Calculated properties

At the PBE+D4 level, In4P2AsSb (P-4m2, tetragonal) shows a heat of formation of -0.13 eV atom⁻¹.
At the optB88-vdW level, ZnHgSTe (P3m1, trigonal) (remark: doubtful: it includes the strain energy of another functional's geometry) shows a heat of formation of -0.35 eV atom⁻¹.
At the PET-MAD-S 1.6 (machine-learned potential) level, TaNbN2 (Pmm2) shows a heat of formation of -1.36 eV atom⁻¹.
According to LDA, Li2Ca (Fd-3m, cubic) has a heat of formation of -0.01 eV atom⁻¹. As measured, Li2Ca (P63/mmc) has a formation enthalpy of -8.099 kJ/mol, or -0.02798 eV/atom (solution calorimetry in liquid Al).